First-principles data

Within HSE06@PBE, zinc metagermanate (space group C2/c) is found to have a theoretical bandgap of 4.04 eV.

GaAlNAs (space group Pmm2) was studied in r²SCAN+D4, where its density of states N(E) averaged over approximately E_F ± 0.4 eV equals 0.085 states/eV per atom.

Within DFT (LDA), TaSbNbAsO10 (space group Amm2) is found to have a mean atomic volume of 15.3 Å^3/atom.

Experiment gives CrP (Pnma) a density of 5.49 g/cm³ (theoretical density). Within DFT (LDA), chromium monophosphide (space group P63/mmc) is found to have a cell length a of 3.018 Å, a lattice parameter c of 5.905 Å, a ρ of 5.917 g/cm3, a mean distance to the closest neighbouring atom of 2.284 Å and a shortest interatomic distance d_min of 2.284 Å.

Within rev-vdW-DF2, InBNSb (space group P3m1) (remark: without LO-TO splitting) is found to have a top zone-centre optical mode of 824 1/cm.

Ga3Sc2AlP5N (space group P31m) was studied in r²SCAN+rVV10 (remark: doubtful: it includes the strain energy of another functional's geometry), where its formation enthalpy equals -0.61 eV atom⁻¹.

Within DFT-PBEsol, substitutional As on the S site (4-fold site) in TlGaTi2S6 (space group Pmm2) (with 8.33% arsenic) is found to have a ⟨d_NN⟩ (dopant site, 4-fold coordination) of 2.433 Å and a relative change in volume per atom of -11.12 %.

In the lab, MgV2O6 (C2/m) shows a volume of 11.28 Å³/atom (diffraction). magnesium metavanadate (space group C2/m) was studied in DFT-PBEsol, where its mean atomic volume equals 13.2 Å^3/atom.

Within DFT-PBE, HfVS4 (space group P2/m) is found to have a net magnetization of 0.17 μB/atom.

A neutral O vacancy (site 3 of 3) in a sheet of H2Al2SO3 (32-atom cell) was studied in vdW-DF-C09, where its theoretical largest eigenvalue gap in the neighborhood of the Fermi level equals 2.437 eV and its theoretical energy gap between occupied and unoccupied states equals 2.437 eV.

Within DFT-PBE, SnSiGeC (space group Imm2) is found to have an average distance between C and its 4 nearest neighbours of 2.015 Å.

Within revPBE, LiSrTiH6 (space group F-43m) is found to have a largest atomic spin magnetic moment of 0.528 μ_B.

In the lab, the (110) surface of InSb (F-43m) shows an electron affinity of 4.59 eV (single crystal, (110) face, photoelectric threshold minus gap). Within DFT-PBEsol, the (110) surface plane of zinc-blende indium(III) antimonide (6.9 Å slab) is found to have a conduction band minimum below the vacuum level of 4.47 eV.

Ag6In8BiSb (space group Cm) was studied in DFT-PBEsol, where its ρ equals 8.589 g/cm3, its mean distance to the closest neighbouring atom equals 2.840 Å, its cell length a equals 11.43 Å, its cell length b equals 8.941 Å, its lattice parameter c equals 7.178 Å and its conventional unit-cell parameter β equals 91.97 degrees.

Within optB88-vdW, the (11-20) surface plane of NiCu (space group P-6m2) (7.4 Å slab) is found to have a work function of 4.38 eV.

Within PET-MAD-S 1.6 (machine-learned potential), the (010) surface of Pb3Se2Te (space group P21/m) (4.4 Å film) is found to have a surface energy of 0.21 J m⁻².

Experiment gives FeCoNi (alloy, Fm-3m) a bulk modulus of 177 GPa (from single-crystal sound velocities). Within DFT-PBEsol, FeCoNi (space group I4mm) is found to have a bulk elastic modulus of 210 GPa.

Substitutional Ca on the Sr site (12-fold site) in Ruddlesden–Popper Sr3Ti2O7 (space group I4/mmm) (1 out of 12) was studied in RPBE (remark: doubtful: it includes the strain energy of another functional's geometry), where its ΔE_sub equals 0.24 eV.

Within PET-OMAD-S (machine-learned potential), CdHgTe2 (space group P-4m2) is found to have a bulk elastic modulus of 39 GPa.

In the lab, AgO (P21/c) shows a volume of 13.33 Å³/atom (diffraction). Within DFT-PBE, monoclinic silver(I,III) oxide (remark: doubtful: it relaxed to a cell whose proportions differ from the given one's by over 8%) is found to have a mean atomic volume of 14.3 Å^3/atom.

A neutral Ga-site vacancy (site 1 of 3) in InGa3Se4 (space group P3m1) (periodic cell with 32 atoms) was studied in PBE+D3(BJ), where its theoretical largest eigenvalue gap in the neighborhood of the Fermi level equals 0.399 eV and its theoretical energy gap between occupied and unoccupied states equals 0.000 eV.

Within DFT-r2SCAN, the (100) surface plane of iron diboride (space group Pnma) (9.6 Å slab) is found to have a work function of 5.22 eV.

LiBi8InTe14 (space group P2/m) was studied in DFT (LDA), where its mean atomic volume equals 31.5 Å^3/atom.

A neutral Zn-site vacancy (site 4 of 4) in Zn4TeSe3 (space group R3m) (32-atom cell, chemical potentials of the pure elements) was studied in DFT-PBEsol (remark: doubtful), where its formation enthalpy equals 2.41 eV.